formula & symmetry & functional & result & experiment \\
\hline
Ag₂Mg₃Y & P6₃/mmc, #194 & DFT (r2SCAN) & reflection dip wavelength λ_dip 530 nm; reflectance at the local minimum of the reflection spectrum 52 % & - \\
titanium dioxide (TiO₂) & C2/m, #12 & DFT (r2SCAN) & B/G 2.52; P-wave velocity VP 8.09 km/s; speed of sound (transverse waves) 4.12 km/s; Debye velocity 4.62 km/s; Debye temperature 619 K; theoretical minimum κL 1.8 W m⁻¹ K⁻¹ & TiO2 (P42/mnm): Debye temperature = 781 K (from elastic constants, from Voigt-Reuss-Hill speeds of measured elastic constants); TiO2 (rutile, P42/mnm): longitudinal speed of sound = 9.21 km/s, transverse speed of sound = 5.4 km/s (single crystal) \\
SnWTi₂ & P4/mmm, #123 & DFT (r2SCAN) & density of states at the Fermi energy including spin-orbit interaction 0.59 per eV per atom & - \\
MgRuSi2 & Cmcm & DFT (r2SCAN) & interband ε2 averaged over 800–2500 nm 27 & - \\